Calculated properties

r2SCAN+rVV10 gives KSnSb [P63mc] a magnetic moment per atom of 0.00 μB per atom.
r2SCAN+U predicts that SrBiVO5 [Pbca] has a G of 33 GPa and a Young modulus of 85 GPa.
HSE06 gives BeCu₂GeTe₄ [#82] a computed smallest direct band-gap energy Eg,dir of 1.00 eV and a computed band gap in the presence of spin-orbit coupling of 0.46 eV.
r2SCAN gives Ni₄GaGe (nickel gallium germanide) [#63] a volume of 12.0 Å3/atom.
r2SCAN+rVV10 predicts that CuC₆O₄N₆H₄ [#12] has a theoretical density of 1.95 g/cc, a formation energy ΔEcp relative to the most competing phases of 557 meV atom⁻¹ and a cohesive energy of 4.75 eV/atom.
r2SCAN predicts that MgHf₂N₃ (magnesium hafnium nitride) [#71] has a volume of 11.2 Å3/atom.
r2SCAN gives U2NiC3 [Pnma] a G of 88 GPa and a Young modulus of 225 GPa.
revTPSS predicts that Y₁₅Ag₁₆GaSe₃₂ (yttrium silver gallium selenide) [#1] has a magnetic moment per atom of 0.00 μB per atom.
r2SCAN predicts that the Ti-Sn compound Ti₅Sn [#63] has a formation energy per atom of -0.21 eV/atom.
DD-RSH-CAM with spin-orbit coupling predicts that Na₂Hg₂Se₃ (sodium mercury selenide) [#15] has a computed excess of the smallest direct bandgap over the fundamental bandgap at the DD-RSH-CAM level of 0.00 eV.
band alignment (HSE06, as a correction to r2SCAN) predicts that a (011)-oriented surface of weberite-type O₇TaY₃ [#20] has a ΔEc relative to GaAs (HSE06) of 1.86 eV, a HSE06 hole injection barrier from GaAs of 2.01 eV and a minimum carrier injection barrier from GaAs at the lowest-energy surface in HSE06 of 1.86 eV.
r2SCAN+U predicts that the (10-1) surface of Ca2FeSbO6 [P21/c] has a γ_surf of 1.39 J m-2.
a search for surface states (r2SCAN+rVV10) gives Cd₂SSe [#156] (face: (1 1 0)) a computed portion of the bandgap spanned by surface states of 0.00 eV, a computed extension of filled surface states into the gap from the valence band edge of 0.00 eV and a computed extent of unoccupied surface states into the band gap of 0.00 eV.
perturbation theory for the dielectric response (r2SCAN) predicts that AuBrO₃Se [#2] has a high-frequency dielectric constant ε∞ used in the polaron model of 5.02.
r2SCAN gives a (111)-oriented surface of Cu₂Se₂SnTe₂Zn [#5] a γ_surf of 0.38 J m-2.
r2SCAN gives Sc₅Cu₂Sb (scandium copper antimonide) [#140] a K0 of 78 GPa.
r2SCAN+rVV10 predicts that MgSn₂Sb₂ (magnesium tin antimonide) [#36] has a theoretical density of 5.89 g/cc, a formation energy ΔEcp relative to the most competing phases of 140 meV atom⁻¹, a cohesive energy of 2.90 eV/atom and a density of states at the Fermi energy of 0.21 per eV per atom.
r2SCAN+rVV10 predicts that PSe₂Zr₂ [#166] has a theoretical density of 5.50 g/cc, a formation energy ΔEcp relative to the most competing phases of 5 meV atom⁻¹, a cohesive energy of 5.75 eV/atom and a density of states at the Fermi energy of 0.30 per eV per atom.
r2SCAN predicts that O₄SbTa [#2] has a magnetic moment per atom of 0.00 μB per atom.
r2SCAN predicts that Ti₅Ge (titanium germanide) [#65] has a K0 of 114 GPa.
r2SCAN predicts that the Y-Ni-Ga compound Y₂Ni₄Ga₃ [#166] has a formation energy per atom of -0.44 eV/atom.
r2SCAN+U+rVV10 gives CaCuF4 [I4/mcm] a computed smallest direct band-gap energy Eg,dir of 3.84 eV.
optB86b-vdW gives LaTe3 [Cmcm] a formation energy per atom of -1.11 eV/atom.
r2SCAN predicts that the (311) surface of NaCaBi2 [P4/mmm] has a γ_surf of 0.43 J m-2.
r2SCAN gives the (010) surface of PbTi7O16 [P1] a γ_surf of 1.05 J m-2.
HSE06 predicts that wurtz-stannite CdCu₂Se₄Si has a formation energy per atom of -0.53 eV/atom.
r2SCAN gives a dilute Ni solute in W7Mo [Im-3m] a dilute heat of solution of Ni of 1.21 eV, a heat of solution of nickel at its solubility limit of 1.30 eV and a volume change per Ni solute atom of -3.9 Å^3.
r2SCAN+rVV10 predicts that a (101)-oriented surface of ISbSe [#62] has an ionization potential (IP) of 5.99 eV.
r2SCAN predicts that the Sr-Zn compound SrZn₂ [#74] has a volume of 23.3 Å3/atom. When SrZn2 (Imma) is measured, the volume is 24.28 Å³/atom (diffraction).
HSE06 gives O₆SbTiY [#149] a computed VBM–CBM gap of 4.65 eV.
r2SCAN gives a (311̄)-oriented surface of PSb₃Sn₂Zn₂ [#5] a γ_surf of 0.51 J m-2.
r2SCAN+D4 predicts that ZrTe₃ (zirconium telluride) [#11] has a K0 of 29 GPa.